DFT results

compound & space group & system & measured & functional & remark & result \\
\hline
Fe$_5$CoRh$_2$ & #139 & - & - & MACE-MPA-0 (machine-learned potential) & - & cell volume per atom 13 Å³ per atom \\
MgGeP2 & I-42d & - & MgGeP2 (sphalerite, F-43m): band gap = 2.0 eV & HSE06 & - & calculated direct gap E$_g$,dir 2.127 eV; directionally averaged hole effective mass (harmonic mean) 0.305 m₀; median optical excitation energy 5.393 eV \\
YbCuIn5 & P4/mmm & - & - & r2SCAN & - & E$_f$ -0.3 eV atom⁻¹ \\
C$_{10}$H$_2$CuF$_{12}$O$_4$ & #2 & under 4 GPa & - & HSE06+D3(BJ) & - & magnetization M 0.0 Bohr magnetons per atom \\
C$_8$H$_{12}$S$_4$ & #2 & - & - & mBEEF & doubtful & average electron effective mass 2.68 m₀ \\
B$_7$NAs$_6$ & #119 & - & - & r2SCAN & - & directionally averaged hole effective mass (harmonic mean) 0.253 m₀ \\
Au$_4$Cu$_3$Li & #139 & - & - & MACE-MPA-0 (machine-learned potential) & - & E$_f$ -0.2 eV atom⁻¹ \\
In$_4$GaBN$_6$ & #143 & - & - & LAK & - & average electron effective mass 0.11 m₀ \\
WCo3 & R-3m & - & - & MACE-MPA-0 (machine-learned potential) & - & E$_f$ -0.1 eV atom⁻¹ \\
Ge5Se2I6 & C2/m & - & - & rev-vdW-DF2 & - & E$_f$ -0.5 eV atom⁻¹ \\
Ni$_4$Cu$_5$Sn$_3$ & #156 & (11$\bar{2}$0) plane strained biaxially by +0.5% & - & r2SCAN & - & cell volume per atom 13 Å³ per atom \\
Ag$_4$Cd$_2$SnGeS$_8$ & #6 & - & - & PBEsol & - & cell volume per atom 23 Å³ per atom \\
SrCuAs & P63/mmc & - & - & vdW-DF-C09 & doubtful: the gap is so narrow that the bands may be crossed or inverted & calculated electronic band gap 0.0 eV \\
TiS$_2$O$_6$ & #164 & - & - & rev-vdW-DF2 & - & strong-absorption edge at α = 10 × 10⁴ cm⁻¹ 2.854 eV; reflectivity R(λ = 589 nm) 19.39 %; refractive index at 589 nm 2.574; k (589 nm) 0.035; refractive index at 193 nm 1.507; k (193 nm) 0.258 \\
Ag4AlSnSb2 & P-4m2 & - & - & PBEsol & - & D(E) averaged from about 0.2 eV below to about 0.2 eV above E$_F$ 0.331 states/eV per atom \\
MgZnInAl$_2$ & #107 & - & - & PET-OMAD-S (machine-learned potential) & - & cell volume per atom 20 Å³ per atom \\
CaCdCu$_4$O$_6$ & #25 & (001) plane strained biaxially by +1% & - & r2SCAN & - & cell volume per atom 12 Å³ per atom \\
Hg3Zn3SSe5 & P3m1 & - & - & PET-MAD-S 1.6 (machine-learned potential) & - & G$_{VRH}$ 19.49 GPa; isotropic Young's modulus in the Voigt–Reuss–Hill (VRH) scheme 52.15 GPa; C11 76.64 GPa; C12 40.49 GPa; C13 36.41 GPa; C33 106.5 GPa \\
Ta$_2$Se & #129 & (001) plane strained biaxially by -3% & unstrained Ta2Se (P4/nmm): band gap = 0 eV (a metal, no gap) & HSE06+D3(BJ) & - & calculated electronic band gap 0.0 eV \\
alpha-KrF2 & I4/mmm & - & - & SevenNet-l3i5+D3(BJ) (machine-learned potential) & - & cell volume per atom 20 Å³ per atom \\
CaC$_2$-III & #12 & - & - & PBEsol & - & average electron effective mass 0.50 m₀ \\
Y$_2$TaP$_3$O & #71 & - & - & r2SCAN & - & cell volume per atom 20 Å³ per atom \\
RbGaBr$_6$ & #1 & - & - & SCAN & doubtful: it includes the strain energy of another functional's geometry & E$_f$ -1.2 eV atom⁻¹ \\
Cd$_3$Hg$_2$ZnTe$_6$ & #8 & (001) plane strained biaxially by +1.5% & - & PBEsol & - & strain energy per atom 3.061 meV atom⁻¹; half-trace of the in-plane stress tensor (compression negative) 1.036 GPa \\
Cd$_7$BeS$_6$Se$_2$ & #156 & - & - & PBEsol & - & average electron effective mass 0.12 m₀ \\
VCu$_2$ & #63 & constrained to the VAu$_2$ lattice & - & PBEsol+DMFT & - & calculated electronic band gap 0.0 eV \\
Y2CuAgSe4 & Pm & +2.4% biaxial strain in the (001) plane & - & MACE-MPA-0 (machine-learned potential) & - & cell volume per atom 26 Å³ per atom \\
YScZr6Cu4 & Amm2 & - & - & SG4 & - & D(E) averaged from about 0.4 eV below to about 0.4 eV above E$_F$ 0.931 states/eV per atom \\
BaSrSc$_2$F$_{10}$ & #5 & - & - & HSE06 & - & average Sc-site bond length (6 nearest neighbors) 2.034 Å \\
Nb$_2$Ru$_5$Co & #47 & - & - & PET-OMat-S (machine-learned potential) & - & G$_{VRH}$ 112.9 GPa; isotropic Young's modulus in the Voigt–Reuss–Hill (VRH) scheme 294.1 GPa; Poisson's ratio (Hill) 0.303; polycrystalline longitudinal elastic wave velocity v$_l$ 6.079 km s⁻¹; isotropic aggregate V$_S$ 3.232 km s⁻¹; Debye temperature (elastic) 441.9 K \\
InBi & #129 & (110) plane strained biaxially by +0.8% & - & HSE12 & doubtful: the k-mesh, or the interpolation on it, may be too coarse & D(E) averaged from about 0.2 eV below to about 0.2 eV above E$_F$ 0.101 states/eV per atom \\
O & #136 & under 6 GPa & - & sX-LDA & - & k (589 nm) 0.000; k (193 nm) 0.000 \\